Computed values

Formula & Space group & Case & Method & Remark & Result & lab value \\
\hline
SiGe & No. 44 & with the lattice vectors of SiSn & DFT-PBE & doubtful & isotropic Poisson ratio (VRH) -0.083 & - \\
cubic K$_{2}$ReBr$_{6}$ & - & - & DFT-PBE & not the ground state & isotropic Poisson ratio (VRH) 0.295; longitudinal sound velocity v$_{l}$ (polycrystalline) 2.074 km/s; shear sound speed (polycrystalline) 1.117 km/s; elastic Debye temperature θ$_{D}$ 115.2 K & - \\
B2 CoAl & No. 221 & - & DFT-PBE & - & isotropic Poisson ratio (VRH) 0.244; longitudinal sound velocity v$_{l}$ (polycrystalline) 7.286 km/s; shear sound speed (polycrystalline) 4.241 km/s; elastic Debye temperature θ$_{D}$ 618.7 K & Debye temperature = 630 K (calorimetric, adiabatic low-temperature calorimetry) \\
PbF$_{2}$ & No. 225 & - & DFT-PBE & - & isotropic Poisson ratio (VRH) 0.349; longitudinal sound velocity v$_{l}$ (polycrystalline) 3.603 km/s; shear sound speed (polycrystalline) 1.736 km/s; elastic Debye temperature θ$_{D}$ 221.9 K & Poisson's ratio = 0.333 (fluorite, 300 K, Hill average of single-crystal elastic constants, ultrasonic pulse), longitudinal speed of sound = 3.431 km/s (fluorite, 300 K, Hill average of single-crystal elastic constants, ultrasonic pulse), transverse speed of sound = 1.7 km/s (fluorite, 298 K, Hill average of single-crystal elastic constants, resonance), Debye temperature = 221.2 K (fluorite, 300 K, from elastic constants, from room-temperature elastic constants, Hill average, ultrasonic pulse) \\